Mg2La3In (Cmmm) by r2SCAN → ρ(300 K) 123 μΩ·cm
TlRb2I3 (Immm, no. 71), +1.5% (001) biaxial strain by PBEsol (remark: without LO-TO splitting) → highest-frequency Γ mode without LO–TO splitting 80 cm-1
L12 Rh3V, uniaxially strained by -1.5% along [111] by r2SCAN → V/N 13 Å^3/atom [measured: unstrained Rh3V (Pm-3m): volume 13.55 Å³/atom (diffraction)]
RuCrTa2 (P4/mmm, no. 123) by HSE06 → compression modulus 265 GPa